Computed values

Crystal  Symmetry  System  Theory  Remark  Result  measured
SnGeS4  I41/a  sheet, 2 layers  HSE06@PBE  -  electron affinity χ 4.3 eV  -
ordered Mg0.5Zn0.5O  P3m1, #156  (11-20) face, 4.9 Å thick film  r2SCAN  -  ionization potential 5.8 eV  -
ordered Zn0.75Cd0.25O  Pm-3m, #221  -  PBE  -  mass density 6.930 g cm⁻³; average nearest-neighbour interatomic distance 2.235 Å; a-axis length 4.469 Å; average distance between Cd and its 6 nearest neighbours 2.235 Å; average distance between Zn and its 6 nearest neighbours 2.235 Å  -
C54 TiSi2  Fddd, #70  (0 1 0) face, 6.1 Å thick film  PBEsol  -  near-Fermi-level density of states (DOS, window half-width ≈ 0.2 eV) 0.624 states/eV per atom  -
Zn3SSe2  P6_3mc, #186  neutral Zn vacancy (next to 3 S and 1 Se), 36-atom supercell  PBE  -  mean outward displacement of first-shell atoms from the defect site 0.014 Å; displacement d_max of the most displaced host atom 0.166 Å  -
WZ InAs  -  (10-10) face, 11.3 Å thick film  RPBE  -  electron affinity χ 4.3 eV  InAs (zincblende, F-43m): electron affinity 4.92 eV (298 K)
hexagonal AlPdY  P-62m, #189  -  PBEsol  -  formation energy per atom -0.9 eV per atom  -
MnZn  Pm-3m  (110) surface, 12.7 Å film  PBE  not the ground state  surface energy γ 1.6 J m-2  -
SnIn  P4/mmm, #123  (1 1 0) face, 11.7 Å thick film  LDA  -  work function φ 4.1 eV  -
ordered In0.5Al0.5N  P3m1, #156  Si incorporated on the In sublattice, 1/9 substitution  PBEsol  doubtful: it includes the strain energy of another functional's geometry  substitution energy -2.4 eV  -
SnZnLi2Se4  I-4, #82  Bi incorporated on the Zn sublattice, 1/4 substitution  r2SCAN  doubtful: it includes the strain energy of another functional's geometry  substitution energy 2.7 eV  -
TaSe2  P6_3/mmc, #194  isolated sheet, 2-layer  PBE+D3(BJ)  -  work function φ 5.4 eV  TaSe2 (P63/mmc): work function 5.5 eV (film, 4 layers, in-situ ultraviolet photoemission)
Co3Pt2PdO6  C2/m, #12  (0 1 0) face, 4.2 Å thick film  LDA  -  work function φ 4.7 eV  -
rock-salt YN  Fm-3m  (001) surface, 9.8 Å film  PBE  -  ionization potential 3.2 eV  -
orthorhombic GeS  Pnma, #62  isolated sheet, 2-layer  HSE06@PBE  -  calculated E_gap 2.1 eV  GeS (Pnma): band gap 1.6 eV (nanostructure, 60 layers, absorption edge)
L10 NiFe  P4/mmm  Pt substituting for Ni, under +0.75% of biaxial strain in the (001) plane, 25% Pt  PBEsol  -  near-Fermi-level density of states (DOS, window half-width ≈ 0.4 eV) 0.799 states/eV per atom; spin polarization near the Fermi level -28.98 %; total spin magnetic moment of the cell 12.76 μ_B; maximum atom-resolved spin moment 2.625 μ_B  -